Simulation summary

r2SCAN gives NiCuAl in P3m1 a min. optical phonon freq. at Γ (imag. as negative) of 109.3 cm-1, a ρ$_{ph}$(300 K) in the ab plane of 8.874 uOhm cm, a phonon-induced electrical resistivity in the c direction at 300 K of 6.219 uOhm cm, an electron-phonon coupling strength λ of 0.227 and an electronic mean free path ℓ at 300 K of 11.91 nm. PBEsol predicts that LaIr2 in Fd-3m has a volume of 18.6 Å3/atom. Experiment gives it a volume of 18.92 Å³/atom (diffraction). PBEsol predicts that L10 TiGa in P4/mmm has a bulk elastic modulus of 128 GPa. PET-OMat-S (machine-learned potential) gives NiCuAl$_2$ in P4/mmm a G$_H$ of 55.80 GPa, an E$_{VRH}$ of 147.4 GPa, an elastic stiffness c11 of 170.0 GPa, an elastic stiffness c12 of 123.2 GPa, an elastic stiffness c13 of 121.0 GPa and an elastic stiffness c33 of 163.5 GPa.